At the HSE06 level, ordered SnSe1.25Te0.75 (P3m1, No. 156) (in the W4Se5Te3 lattice) shows a calculated band gap Eg of 0.00 eV.

At the r2SCAN level, Pb2ZrTiO6 (P4/mmm, No. 123) shows an orientationally averaged effective hole mass (harmonic average) of 0.473 mₑ and a median optical excitation energy of 6.102 eV.

According to HSE06, cubic KNbO3 (+1% uniaxial strain parallel to [001]) has a calculated band gap Eg of 2.81 eV.

According to r2SCAN, CsCN (R3m) has an orientationally averaged effective hole mass (harmonic average) of 2.200 mₑ.

According to r2SCAN+rVV10, C10H6Cl2N2S2 (P-1, No. 2) (at p = 4 GPa) has an orientationally averaged effective hole mass (harmonic average) of 3.197 mₑ.

According to M06-2X, MgCd2HgSTe3 (Pm, No. 6) has a calculated band gap Eg of 2.98 eV.

At the r2SCAN+D3(BJ) level, C2N4O4S3 (C2/c, No. 15) (at p = 3 GPa) shows a length of lattice vector a of 12.93 angstrom, a cell parameter along the b axis of 8.110 angstrom, a length of lattice vector c of 7.901 angstrom, a density of 2.369 g/cm3, an average nearest-neighbor distance ⟨dNN⟩ of 1.377 angstrom and a shortest S–neighbor distance in the first coordination shell of 1.557 angstrom. Experiment gives C2N4O4S3 (C2/c) b = 8.436 Å (single crystal, 293 K, single-crystal X-ray diffraction, on the paper's own axes).

At the PBEsol level, BaZrO3 (I4/mcm, No. 140) (applied [100]–[001] shear of +4.5%) shows an effective mass of electrons of 0.52 mₑ.

At the HSE06+D3 level, Ge20H46N2O2Zn2 (P-1, No. 2) shows a volume per atom of 14.8 Å³ per atom.

At the LDA level, Cd3Be2STe4 (Cm, No. 8) shows an effective mass of electrons of 0.13 mₑ.

At the PBEsol level, Pb3ZnS2Se2 (R3m, No. 160) shows a volume per atom of 24.3 Å³ per atom.

At the mBEEF level, AlBiSe (Pnma, No. 62) shows a median optical excitation energy of 3.888 eV.

According to optB88-vdW, Cd3SnSeTe3 (R3m) (remark: doubtful: it includes the strain energy of another functional's geometry) has a formation energy from the elements of -0.35 eV atom⁻¹.

According to r2SCAN+D3(BJ)-ATM, Ba2YAuO6 (P4/mmm) (P4/mmm order with 33% unlike pairs) has a volume per atom of 15.3 Å³ per atom.

At the r2SCAN level, ordered KBr0.5I0.5 (P4/mmm, No. 123) shows an effective mass of electrons of 0.37 mₑ.

According to r2SCAN, Cu2NiSn (R3m, No. 160) (at p = 5 GPa) has a relative volume change of -3.134 %.

At the HSE06 level, NbWMoSe6 (P3m1) (remark: doubtful: it includes the strain energy of another functional's geometry) shows a formation energy from the elements of -0.77 eV atom⁻¹.

At the rMS-RPBEl level, ReZrSe4 (Cmmm, No. 65) shows a volume per atom of 24.0 Å³ per atom.

According to CHGNet 0.3.0 (machine-learned potential), Sr2RuRhO6 (R-3) has a lowest optical phonon frequency at Γ (imaginary shown as negative) of 74.02 cm^-1.

According to AM05, NbV4Ir (F-43m, No. 216) has a density of states within about 0.2 eV of the Fermi energy of 1.300 states/eV per atom.

According to HSE06, Fe3Mn2Pt4Au3 (P2/m, No. 10) has a calculated band gap Eg of 0.00 eV.

At the PBEsol level, Mg3Pb3Cu4In4 (C2/m, No. 12) (C2/m-ordered, unlike-pair fraction 100%) shows a density of states within about 0.4 eV of the Fermi energy of 0.355 states/eV per atom.

According to HISS, IrRuNiSi3 (Pm) has a calculated band gap Eg of 0.00 eV.

At the r2SCAN level, BaAl4O7 (C2/c, No. 15) shows a volume per atom of 13.8 Å³ per atom.

At the r2SCAN level, Fe6Co2PdNi (P4mm, No. 99) shows a density of states within about 0.2 eV of the Fermi energy of 0.499 states/eV per atom, a near-EF spin polarization of -53.00 % and a highest spin magnetic moment among all atomic sites of 3.290 μB.

According to MGGAC, Y3PSb2 (P-3m1, No. 164) (under biaxial strain of +1.5% in the (0001) plane) has a density of states within about 0.2 eV of the Fermi energy of 0.091 states/eV per atom.

At the PBEsol level, Pb3SnS4 (C2/c, No. 15) (-0.5% uniaxial strain parallel to [001]) shows a volume per atom of 25.1 Å³ per atom.

According to HSE06, Sn5S2Se2Te (R3m, No. 160) (under biaxial strain of -0.8% in the (10-10) plane) has a length of lattice vector c of 52.72 angstrom.

According to r2SCAN, Fe12GaGe3 (Imm2, No. 44) (moments aligned ferromagnetically) has a density of states within about 0.4 eV of the Fermi energy of 0.530 states/eV per atom, a near-EF spin polarization of -22.64 % and a highest spin magnetic moment among all atomic sites of 2.500 μB.

According to PBEsol, Pu2Pd2In (P4/mbm) (remark: not the ground state) has a density of states within about 0.2 eV of the Fermi energy of 3.423 states/eV per atom, a near-EF spin polarization of 82.62 %, a Hill shear modulus of 30.83 GPa, a Hill Young's modulus EH of 83.42 GPa, a single-crystal elastic constant C11 of 124.0 GPa and a single-crystal elastic constant C12 of 72.50 GPa.

According to r2SCAN, LiPd2VO4 (P4/nmm, No. 129) has a magnetic moment per atom of 0.25 μB/atom.

According to MACE-MPA-0 (machine-learned potential), Ni2Ge (P4/nmm, No. 129) ((001) in-plane biaxial strain of +2%, no out-of-plane cell relaxation) has a strain energy per atom of 9.516 meV/atom and a direction-averaged in-plane stress σip (positive for tension) of 5.756 GPa.